Simulation summary

| compound | symmetry | system | theory | remark | result | experiment |
|---|---|---|---|---|---|---|
| L12 ScGa3 | - | substitutional Cd impurity at the Ga site, 1 out of 24 | DFT (r2SCAN) | - | density of states within about 0.4 eV of the Fermi energy 0.318 states/eV per atom | - |
| Ag4Al7 | P1 | neutral N interstitial, aluminum-rich, 33 atoms/cell | PET-OMat-S (machine-learned potential) | - | ΔEf -0.74 eV | - |
| W5As4 | I4/m | - | DFT (PBEsol) | - | density of states within about 0.2 eV of the Fermi energy 0.396 states/eV per atom; modulus of rigidity (Hill average) 99.19 GPa; Young's modulus (Voigt–Reuss–Hill average) 252.8 GPa; second-order elastic constant C11 298.4 GPa; second-order elastic constant C12 152.6 GPa; second-order elastic constant C13 119.2 GPa | - |
| Ga3PAs2(110) surface | C2221 | 5.3 Å thick | hybrid DFT (HSE06) | doubtful: the cells may differ in a second way, such as a distortion that only some of them made, so their differences needn't come from the stated change | surface energy γ 0.90 J/m2 | - |
| AuCu2Sn4 | R-3m | (10-11) surface, 11.2 Å film | optB88-vdW | doubtful: it includes the strain energy of another functional's geometry | surface energy γ 0.79 J/m2 | - |
| BaSrMgPd | R3m | - | DFT (r2SCAN) | - | density of states within about 0.2 eV of the Fermi energy 0.680 states/eV per atom | - |
| Pb3ZnSTe3 | Amm2 | (110) surface, 10.3 Å film | hybrid DFT (HSE06) | - | surface energy γ 0.31 J/m2 | - |
| Si11C3 | Cm | neutral missing Si atom (site 6 of 11), 42-atom supercell | DFT (r2SCAN) | doubtful: a label or description may not fit the structure that was computed | average outward relaxation of the first-neighbor shell around the defect -0.488 Å; max. displacement of host atoms 1.896 Å | - |
| ZrAuCu | P-6m2 | substitutional Li impurity at the Cu site, 1 out of 12 | DFT (r2SCAN) | - | density of states within about 0.4 eV of the Fermi energy 0.602 states/eV per atom | - |
| Hf3Ti4N7 | I4mm | C substituting for N (site 1 of 7), 14.3% C | OFR2 | - | density of states within about 0.4 eV of the Fermi energy 0.346 states/eV per atom | - |
| Co2ZnAl3 | P4/mmm | (110) surface, 4.0 Å film | PBEsol+DMFT | - | largest paramagnetic-state d-shell local moment at long times 0.533 Bohr magnetons; largest instantaneous d-electron local moment 1.416 Bohr magnetons; mass enhancement factor 1.923 | - |
| Rb3NaW2O8 | P-3m1 | V substituting for W, 1 in 6 | LC-ωPBE | doubtful: the run may have ended in a false, metastable or unconverged electronic or spin state | calculated largest energy gap near the Fermi level 7.376 eV; calculated HOMO-LUMO energy gap ΔEHL 0.000 eV; maximum local spin moment 0.457 Bohr magnetons | - |
| CaNbPd6 | P4/mmm | La substituting for Ca, 1 in 4 | rev-vdW-DF2 | - | density of states within about 0.4 eV of the Fermi energy 0.299 states/eV per atom | - |
| Ti3CuZn2(110) surface | P4/mmm | 7.8 Å thick | r²SCAN+D3(BJ) | - | density of states within about 0.2 eV of the Fermi energy 1.199 states/eV per atom | - |
| Zr4CoAg | P4/mcc | - | MACE-MPA-0 (machine-learned potential) | without LO-TO splitting | maximum zone-center phonon frequency (no LO-TO splitting) 201 cm^-1 | - |
| La6Sn2NO | Fm-3m | substitutional As impurity at the N site, 1 out of 4 | DFT (r2SCAN) | - | length of lattice vector a 10.31 Å; average distance from the impurity site to the 6 nearest atoms 2.785 Å; atomic volume change ΔΩ/Ω0 4.294 % | - |
| LaPbSbO6(11-20) surface | P312 | 5.5 Å thick | hybrid DFT (HSE06) | - | avg. NN distance rNN 1.988 Å; distance between the top and bottom atomic planes of the slab 4.926 Å; minimum nearest-neighbour distance 1.865 Å | - |
| MgPtAgGa | F-43m | substitutional Li impurity at the Mg site, 1 out of 8 | r²SCAN+SOC | doubtful: it includes the strain energy of another functional's geometry | energy of substitution -0.06 eV | - |
| Ti2Ni-type Hf2Rh | - | - | MS-B86bl | doubtful: it includes the strain energy of another functional's geometry | formation enthalpy -0.63 eV atom⁻¹ | formation enthalpy = -201 kJ/mol (give or take 0.016) |
| ZrTi2SiO8(010) surface | Cmmm | 9.7 Å thick | HISS | - | electron affinity χ 4.95 eV | - |
| In8Te3Se4S | P3m1 | - | DFT-LDA | - | calculated HOMO-LUMO energy gap ΔEHL 0.069 eV | - |
| NbRh8 | I4/mmm | - | DFT (PBEsol) | - | second-order elastic constant C33 429.5 GPa; second-order elastic constant C44 197.4 GPa; Poisson's ratio from the Hill-averaged bulk and shear moduli 0.265; vL (polycrystal) 6.374 km/s; polycrystalline shear wave velocity 3.603 km/s; Debye temperature ΘD from the average sound velocity 496.6 K | - |
| TaRh(101) surface | P4/mmm | 13.7 Å thick | r²SCAN+SOC | - | surface energy γ 2.39 J/m2 | - |
| Bi6Te3S5 | Cm | - | r²SCAN+D3(BJ) | - | ρ 7.259 g cm⁻³; avg. NN distance rNN 2.833 Å; length of lattice vector a 26.16 Å; b 4.184 Å; length of lattice vector c 7.547 Å; angle between the a and c axes of the conventional cell 95.45 deg | - |
| Cs2AuBi | Cmcm | substitutional Te impurity at the Bi site, 1 out of 8 | hybrid DFT (HSE06) | doubtful: the moment doesn't fit the electron count, so bands are partly filled on this k-mesh | calculated largest energy gap near the Fermi level 0.789 eV; calculated HOMO-LUMO energy gap ΔEHL 0.000 eV; net spin magnetization integrated over the cell 0.750 Bohr magnetons; maximum local spin moment 0.078 Bohr magnetons | - |
| Na3AlF6 | P21/c | substitutional In impurity at the Al site, 1 out of 4 | hybrid DFT (HSE06) | - | calculated largest energy gap near the Fermi level 8.281 eV; calculated HOMO-LUMO energy gap ΔEHL 8.281 eV | - |
| InGa4P4As | R3m | - | DFT (r2SCAN) | - | formation enthalpy -0.46 eV atom⁻¹ | - |
| TiBi2 | I4/mcm | (101) surface, 8.9 Å film | hybrid DFT (HSE06) | - | WF 4.01 eV | - |
| Rb2Cd2OSe2(010) surface | C2/m | 6.4 Å thick | r²SCAN+D4 | - | ionisation energy 4.65 eV | - |
| SrNi3Si2 | P63/mmc | neutral missing Si atom, 36-atom supercell | DFT (PBEsol) | - | density of states within about 0.4 eV of the Fermi energy 0.561 states/eV per atom | - |
| Zr4Ta2SiC4 | C2/m | - | DFT (r2SCAN) | - | formation enthalpy -0.70 eV atom⁻¹ | - |
| CsVSe2(001) surface | C2/c | 8.0 Å thick | DFT (PBEsol) | - | maximum local spin moment 1.423 Bohr magnetons | - |